| formula | space group | functional | remark | result | experiment |
|---|---|---|---|---|---|
| Heusler Co2MnGa | Fm-3m | HSE12s | - | calculated band-gap energy 0.00 eV | band gap = 0 eV (a metal, no gap) |
| Fe3CoSn8 | P422 | vdW-DF-C09 | not the ground state | total magnetic moment per atom 0.48 μB per atom | - |
| WC-type hafnium monosulfide | P-6m2 | TPSS | - | electronic density of states near the Fermi level (within about 0.2 eV) 0.066 states/eV per atom | - |
| InPtZrLi | F-43m | HSE | - | calculated band-gap energy 1.45 eV | - |